Benchmark for ErVB4 (Pbam)

Volume: calculated: DFT-r2SCAN 9.8 Å³/atom; DFT-PBE 9.87 Å³/atom | measured: 9.90 Å³/atom (293 K, diffraction)